Simulation summary

Al3BP4 (space group No. 160), on the lattice of Al3BAs4
functional: HSE06 hybrid DFT
calculated energy gap: 1.6 eV

argutite (GeO2), +1.6% uniaxial strain along [001], other dimensions held
functional: r2SCAN meta-GGA
avg. NN distance rNN: 1.898 Å
shortest center-to-vertex distance in the Ge coordination polyhedron: 1.898 Å
d_max from Ge to its first coordination shell: 1.910 Å

delafossite CoPdO2 (space group No. 166)
functional: DFT (PBEsol)
electronic DOS in a window of about ±0.2 eV centered on the Fermi energy: 0.189 states/eV per atom
mean Fermi velocity ⟨vF⟩: 4.493 10⁵ m/s

Nb2S (space group P4/nmm), +3% uniaxial strain along [110]
functional: r2SCAN+D3(BJ)
mean atomic volume: 17 Å³ per atom

orthorhombic Mo2ZrO8, -2% uniaxial strain along [001]
functional: r2SCAN meta-GGA
mean atomic volume: 18 Å³ per atom
experimental value: unstrained Mo2ZrO8 (Pmn21): volume 17.87 Å³/atom (diffraction)

AgGaSTe (space group I212121)
functional: MACE-MPA-0 (machine-learned potential)
remark: without LO-TO splitting
highest-frequency Γ mode without LO–TO splitting: 287 cm⁻¹

cubic CdF2, -2.25% uniaxial strain along [111], other dimensions held
functional: GW (G₀W₀@HSE06)
calculated energy gap: 6.6 eV
experimental value: unstrained CdF2 (Fm-3m): band gap 8.0 eV (approximate value)

AlSiCN (space group No. 156), -3% biaxial strain in the (11-20) plane
functional: r2SCAN meta-GGA
out-of-plane strain ε⊥ for the (11-20) orientation: 1.565 %

half-Heusler NiYSb, -3.6% biaxial strain in the (001) plane
functional: DFT (PBEsol)
lowest ω_opt(Γ) (< 0 if imaginary): 168.9 cm⁻¹
lattice thermal conductivity (κxx + κyy + κzz)/3 at 300 K: 12.30 W m-1 K-1
in-plane (⊥ c) lattice thermal conductivity at 300 K: 13.29 W m-1 K-1
c-axis lattice thermal conductivity at 300 K: 10.33 W m-1 K-1
lattice thermal conductivity (κxx + κyy + κzz)/3 at 300 K with one isotope per element: 12.62 W m-1 K-1
experimental value: unstrained NiYSb (F-43m): thermal conductivity 2.3 W/(m K) (300 K, lattice part)

wolframite TaInO4
functional: r2SCAN meta-GGA
mean atomic volume: 12 Å³ per atom
experimental value: volume 11.98 Å³/atom (diffraction)

Zn3Au4Zr (space group No. 123)
functional: r2SCAN meta-GGA
formation energy: -0.3 eV atom⁻¹

AcK2SbS4 (space group No. 10)
functional: BLYP
formation energy: -1.4 eV atom⁻¹

ordered In0.5Al0.5MoO4 (space group No. 164), +1% biaxial strain in the (0001) plane, other dimensions held
functional: r2SCAN meta-GGA
lowest ω_opt(Γ) (< 0 if imaginary): 28.12 cm⁻¹
direction-averaged optical dielectric constant: 3.442
zero-frequency electronic refractive index (directional average): 1.855
double refraction (ne − no): -0.090

cubic Ni4N
functional: LAK
calculated energy gap: 0.0 eV

YScPd2 (space group Fm-3m), on the lattice of YScCu2
functional: DFT-LDA
calculated energy gap: 0.0 eV

fluorite-type Sn2Pt (space group No. 225), +1% biaxial strain in the (111) plane
functional: PET-OMAD-S (machine-learned potential)
remark: without LO-TO splitting
highest-frequency Γ mode without LO–TO splitting: 144 cm⁻¹